Simulation summary

crystal & space group & system & functional & remark & result & experiment \\
\hline
Li$_2$Ga$_2$TiGeO$_8$ & R3 & - & HSE06 & - & computed least direct gap 5.61 eV; computed band gap with spin-orbit coupling 5.61 eV & - \\
Lu$_2$C (lutetium carbide) & P4$_2$/mnm & - & r²SCAN+D4 & - & computed band gap 0.00 eV & - \\
LaScS$_3$ (lanthanum scandium sulfide) & Pnma & - & r2SCAN & - & net magnetic moment 0.00 μB/atom & - \\
V$_3$Ni$_9$Cu$_2$Zn$_2$ intermetallic & P2$_1$/m & (001) facet & r2SCAN & - & work function 4.93 eV & - \\
Zr3Pt2CuIn2Sb & Cm & (010) surface & r2SCAN & - & surface energy 1.80 J/m2 & - \\
MnPtSi & Pnma & - & r2SCAN & - & volume 14.5 Å³/atom & - \\
LuAlO$_3$ (lutetium aluminum oxide) & P2$_1$/m & - & r2SCAN & - & volume 11.0 Å³/atom & - \\
tetragonal chalcocite (Cu$_2$S) & - & - & r2SCAN & - & computed band gap 0.90 eV & Cu2S (P21/c): band gap 1.2 eV (p-type) \\
InSn$_2$Bi intermetallic & Pmmn & (010) facet & r²SCAN+rVV10 & - & surface energy 0.57 J/m2 & - \\
Ti2Ni4Pd5Al & P4/mmm & - & LDA & - & formation energy -0.60 eV/atom & - \\
CsBa$_6$TiRu$_4$O$_{18}$ & P$\bar{3}$m1 & - & r²SCAN+rVV10 & - & density 6.04 g/cm³; energy above competing phases 14 meV/atom; cohesive energy 5.58 eV/atom; states at Fermi level 0.12 per eV per atom & - \\
BaBi4Te4 & P-3m1 & interstitial H & r²SCAN+rVV10 & - & change of the cell's net moment with one H atom added 0.00 μB & - \\
BaLu2S4 & Pnma & - & r2SCAN & - & volume 24.7 Å³/atom & volume 24.44 Å³/atom (293 K, diffraction) \\
o-P$_2$O$_5$ & - & - & r2SCAN & - & hole self-trapping energy 1.31 eV; depth of the self-trapped hole's level 2.98 eV & - \\
rhombohedral BiAlO3 & R3c & (02-21) surface & G0W0 from r²SCAN, with the vacuum from r²SCAN & from the mean of two faces 0.9 eV apart & ionisation energy by G0W0 7.10 eV; electron affinity by G0W0 2.69 eV & - \\
Dy$_2$Ge$_3$O$_9$ & P$\bar{1}$ & - & derived from a search for surface states (r²SCAN) & 4f levels left out & share of the crystal's semilocal gap that the face keeps 86 % & - \\
half-Heusler MnIrSb (210) & - & - & r2SCAN & - & work function 4.59 eV & - \\
NaRhSn$_2$ intermetallic & I$\bar{4}$2d & - & r2SCAN & - & density 6.06 g/cm³; energy above competing phases 340 meV/atom; cohesive energy 3.33 eV/atom; states at Fermi level 0.54 per eV per atom & - \\
breithauptite (NiSb) & P6$_3$/mmc & - & r2SCAN & - & root-mean-square Fermi velocity 8.15 10⁵ m/s; plasma frequency along a 6.56 eV; plasma frequency along b 6.56 eV; plasma frequency along c 6.26 eV & - \\
KNaIn$_2$F$_6$ (potassium sodium indium fluoride) & Pc & - & r²SCAN+rVV10 & - & shear modulus 16 GPa; Young's modulus 43 GPa & - \\
Hf$_2$SnGeO$_8$ & I$\bar{4}$2m & - & r2SCAN & - & bulk modulus 222 GPa & - \\
Bi$_4$Nb$_{10}$TcTeO$_{36}$ & P1 & - & r2SCAN & - & bulk modulus 82 GPa & - \\
Tm$_6$Ni$_3$Zn$_2$ intermetallic & I4/mmm & - & r2SCAN & 4f moments left out & net magnetic moment 0.00 μB/atom & - \\
KPtGa$_6$ intermetallic & P4/mmm & (111) facet & r2SCAN & - & work function 3.17 eV & - \\